Compound; Space group; Case; Method; Volume [Å³/atom]; measured
CdGa₂SnAs₄; I4̄2m, no. 121; -; PET-MAD-S 1.6 (machine-learned potential); 26; -
PdP₂ (palladium diphosphide); C2/c, no. 15; -; r²SCAN; 17; -
MgZr₄Cu; P4/mmm, no. 123; -; HSE; 21; -
zinc-blende MgSe; F-43m; -; PBEsol+D3(BJ); 25; -
MgZn₂SSe₂; Cmc2₁, no. 36; -; r²SCAN; 23; -
CsLaSeTe; R3m, no. 160; -; MS-B86bl; 41; -
2H-silicon carbide; -; (112̄0) plane strained biaxially by +2.4%; WC; 11; unstrained SiC (P63mc): volume 10.34 Å³/atom (diffraction)
Zr₂Nb₂Cu; I4/mmm, no. 139; -; SCAN; 19; -
LaGaSe₂; P2₁, no. 4; external pressure of 1 GPa; HISS+SOC; 25; -
PdPtNi₂GeSi; P4mm, no. 99; -; r²SCAN+rVV10; 13; -
KZrAsO₅; C2/c, no. 15; -; r²SCAN; 15; -
Hg₂Ge₂N₃As; C2, no. 5; -; r²SCAN; 16; -